Compound & Space group & Functional & Result & expt. \\
\hline
MoF5 & C2/m & r2SCAN & V/N 14.6 A^3/atom & volume 14.65 Å³/atom (diffraction) \\
kieserite-type FeSO₄·H₂O & - & HSEsol & calculated bandgap energy 4.12 eV & - \\
dipotassium tetraborate (K₂B₄O₇) & P-1 & r2SCAN+rVV10 & V/N 11.7 A^3/atom & volume 11.92 Å³/atom (diffraction) \\
BeTe & F-43m & rVV10 & V/N 23.1 A^3/atom & - \\
TlSe-type thallium indium telluride & - & revTPSS & v_L 2.50 km/s; transverse speed of sound 1.49 km/s; θ_Debye 154 K & Debye temperature 148 K (TlSe type) \\
hexaindium heptasulfide (In₆S₇) & P2₁/m & PBE & V/N 24.1 A^3/atom & volume 22.86 Å³/atom (diffraction) \\
iron dibromide (FeBr₂) & P-3m1 & PBE0 & calculated bandgap energy 4.32 eV & - \\
perovskite potassium trifluoronickelate & - & RPBE & orientation-averaged shear modulus G 33.9 GPa; aggregate Young's modulus 86.1 GPa; polycrystalline Poisson's ratio ν 0.269; C11 111 GPa; C12 37.8 GPa; C13 37.8 GPa & shear modulus 45.6 GPa (cubic perovskite, 298 K, Hill average of measured single-crystal elastic constants, ultrasonic pulse), Poisson's ratio 0.273 (perovskite, 298 K, Hill average of measured single-crystal constants, ultrasonic pulse) \\